First-principles data

* trigonal GaPbCsCl6 [P312], on the lattice of CsPbInCl6: HSE06 computed band-gap energy 4.64 eV
* rhombohedral ordered Mg0.4Hg0.4Zn0.2S [R3m], -2.25% biaxial strain in the (11-20) plane: HSE06 lowest q = 0 optical phonon frequency ν_opt (minus sign if imaginary) 22.17 cm⁻¹
* rhombohedral ordered In0.25Ga0.75As0.25Sb0.75 [R3m], -4.5% biaxial strain in the (0001) plane: PBEsol (remark: without LO-TO splitting) top zone-centre optical mode 252 cm⁻¹
* hexagonal ZrP2 [P6/mmm]: PBEsol V/N 15.9 Å³/atom; vs observed: ZrP2 (Pnma): volume 16.69 Å³/atom (diffraction)
* 2H-CrS2 [P63/mmc], +5.4% shear strain between [11-20] and [0001]: r2SCAN+D3(BJ) E_strain 1.021 meV/atom, shear stress 0.288 GPa
* cubic AlMn2Mo [Fm-3m]: r2SCAN (remark: doubtful) computed band-gap energy 0.00 eV
* tetragonal VInO4 [I41/a]: r2SCAN V/N 10.9 Å³/atom; vs observed: VInO4 (Cmcm): volume 13.53 Å³/atom (diffraction)
* delafossite AlAgO2 [R-3m], +0.8% biaxial strain in the (10-10) plane: r2SCAN cell length c 18.54 Å, theoretical density 6.217 g/cm³, average nearest-neighbor distance 1.968 Å, shortest Ag nearest-neighbour distance 2.129 Å, longest center-to-vertex distance in the Ag coordination polyhedron 2.129 Å, lattice strain perpendicular to the (10-10) planes -0.390 %; vs observed: unstrained AlAgO2 (R-3m): a = 2.89, c = 18.27 Å
* rhombohedral Sn2Zn3S3Se2 [R3m], at 2 GPa: PBEsol (remark: doubtful: differences from other cells or methods may come from unequal k-meshes, smearings or other settings) lowest q = 0 optical phonon frequency ν_opt (minus sign if imaginary) 23.61 cm⁻¹
* tetragonal Al3P2As [I-4m2], +1.5% biaxial strain in the (001) plane: LDA E_strain 3.521 meV/atom, mean in-plane normal stress in the tension-positive convention 1.762 GPa
* trigonal PtHf2Te6 [P-3m1]: r2SCAN+D3(BJ) V/N 29.1 Å³/atom
* infinite-layer NiLaO2: HSE06 computed band-gap energy 0.00 eV